DFT results

| formula | space group | observed | method | volume [Å³ per atom] |
|---|---|---|---|---|
| Pb<sub>2</sub>FeTaO<sub>6</sub> (lead iron tantalum oxide) | I4mm | - | r²SCAN+U | 13 |
| Au<sub>2</sub>Si (gold silicide) | Fm-3m | - | GGA-PBEsol | 18 |
| PbGe<sub>2</sub>Te<sub>3</sub> | Cmc2<sub>1</sub> | - | r²SCAN+rVV10 | 31 |
| TiS (titanium sulfide) | I4<sub>1</sub>md | TiS (R-3m): volume = 14.86 Å³/atom (diffraction) | r2SCAN meta-GGA | 15 |